First-principles data

SevenNet-l3i5+D3(BJ) (machine-learned potential) predicts that HgZnSe2 (P63mc) (remark: without LO-TO splitting) has a highest optical phonon frequency at Γ of 208 cm-1.

GGA-PBEsol gives Ga5ScN6 (R3) (remark: without LO-TO splitting) a highest optical phonon frequency at Γ of 674 cm-1.

SevenNet-l3i5 (machine-learned potential) gives Ge7C (P-43m) (remark: without LO-TO splitting) a highest optical phonon frequency at Γ of 504 cm-1.

PBEsol+D3 predicts that In3GaAs2Sb2 (P-4m2) (remark: without LO-TO splitting) has a highest optical phonon frequency at Γ of 223 cm-1.

MACE-MPA-0 (machine-learned potential) gives Eu2OTe (R-3m) (remark: without LO-TO splitting) a highest optical phonon frequency at Γ of 210 cm-1.

GGA-PBEsol gives Mg4Ta2Se9 (P-3c1) (remark: without LO-TO splitting) a highest optical phonon frequency at Γ of 276 cm-1.

PET-MAD-S 1.6 (machine-learned potential) predicts that ScAlN2 (P3m1) (remark: without LO-TO splitting) has a highest optical phonon frequency at Γ of 779 cm-1.

PET-OMat-S (machine-learned potential) gives Ni3Al (Fm-3m) (remark: without LO-TO splitting) a highest optical phonon frequency at Γ of 322 cm-1.

PBE+D4 predicts that cubic SrF2 (at 6 GPa) (remark: without LO-TO splitting) has a highest optical phonon frequency at Γ of 315 cm-1. When SrF2 (fluorite, Fm-3m) at ambient pressure is measured, the highest zone-centre phonon is 383 cm⁻¹ (300 K).

GGA-PBE gives rock salt SrTe (Fm-3m) (remark: without LO-TO splitting) a highest optical phonon frequency at Γ of 109 cm-1.

GGA-PBEsol gives Ga3AlS6 (R3) (remark: without LO-TO splitting) a highest optical phonon frequency at Γ of 381 cm-1.

PET-MAD-S 1.6 (machine-learned potential) gives LiAuSe (P63/mmc) (remark: without LO-TO splitting) a highest optical phonon frequency at Γ of 235 cm-1.

SevenNet-l3i5 (machine-learned potential) predicts that Nb2Se5 (I4/mmm) (remark: without LO-TO splitting) has a highest optical phonon frequency at Γ of 273 cm-1.

r²SCAN predicts that GaAlN2 (P3m1) (remark: without LO-TO splitting) has a highest optical phonon frequency at Γ of 791 cm-1.

GGA-PBEsol gives Pb3S2Se (P-3m1) (+1.5% [0001] uniaxial strain, lateral dimensions fixed) (remark: without LO-TO splitting) a highest optical phonon frequency at Γ of 225 cm-1.

r²SCAN gives a two-dimensional (2D) nanosheet of Bi2Se2Te (isotropic in-plane strain of +2%) (remark: without LO-TO splitting) a highest optical phonon frequency at Γ of 163 cm-1.

GGA-PBEsol predicts that zinc blende FeN (F-43m) ((001) plane strained biaxially by +2.4%, remaining dimensions unchanged) (remark: without LO-TO splitting) has a highest optical phonon frequency at Γ of 616 cm-1.

GGA-PBE predicts that LuYOsCu (F-43m) (remark: without LO-TO splitting) has a highest optical phonon frequency at Γ of 184 cm-1.

GGA-PBE predicts that wurtzite LiBr (remark: without LO-TO splitting) has a highest optical phonon frequency at Γ of 323 cm-1. Experimentally, LiBr (Fm-3m) has a highest zone-centre phonon of 171 cm⁻¹ (film, 295 K, far-infrared transmission minimum).

GGA-PBEsol gives MgCdZn2S4 (P3m1) (remark: without LO-TO splitting) a highest optical phonon frequency at Γ of 380 cm-1.

GGA-PBEsol predicts that CdHgPBr (Pmm2) (+1.5% uniaxial strain along [010]) (remark: without LO-TO splitting) has a highest optical phonon frequency at Γ of 360 cm-1.

GGA-PBEsol predicts that a two-dimensional (2D) nanosheet of InGaTe2 (remark: without LO-TO splitting) has a highest optical phonon frequency at Γ of 246 cm-1.

r²SCAN gives Ga3As2Sb (Imm2) (remark: without LO-TO splitting) a highest optical phonon frequency at Γ of 262 cm-1.

PET-MAD-S 1.6 (machine-learned potential) gives GeSi5 (P3m1) (remark: without LO-TO splitting) a highest optical phonon frequency at Γ of 502 cm-1.

GGA-PBE predicts that BaCd2CSe (P3m1) (remark: without LO-TO splitting) has a highest optical phonon frequency at Γ of 390 cm-1.

GGA-PBE gives GaAlAsSb (R3m) (remark: without LO-TO splitting) a highest optical phonon frequency at Γ of 343 cm-1.

PET-OMat-S (machine-learned potential) gives GeCSn6 (Cm) (remark: without LO-TO splitting) a highest optical phonon frequency at Γ of 510 cm-1.

r2SCAN+rVV10 gives PbS (P63mc) (remark: without LO-TO splitting) a highest optical phonon frequency at Γ of 248 cm-1. When PbS (Fm-3m) is measured, the highest zone-centre phonon is 65 cm⁻¹ (at 300 K).

MACE-MPA-0 (machine-learned potential) gives HfZr3N4 (Cmmm) (remark: without LO-TO splitting) a highest optical phonon frequency at Γ of 490 cm-1.

vdW-DF-C09 gives H2NiO2 (P-3m1) (+0.75% biaxial strain in the (0001) plane) (remark: without LO-TO splitting) a highest optical phonon frequency at Γ of 3455 cm-1. In the lab, unstrained H2NiO2 (P-3m1) shows a highest zone-centre phonon of 3634 cm⁻¹ (powder, FTIR spectroscopy).

SevenNet-0 (machine-learned potential) gives SnPb2O6 (C2/m) (remark: without LO-TO splitting) a highest optical phonon frequency at Γ of 561 cm-1.

GGA-PBEsol gives alpha-cristobalite SiO2 (P41212) (remark: without LO-TO splitting) a highest optical phonon frequency at Γ of 1184 cm-1. Experiment gives it a highest zone-centre phonon of 1196 cm⁻¹ (powder, infrared spectroscopy).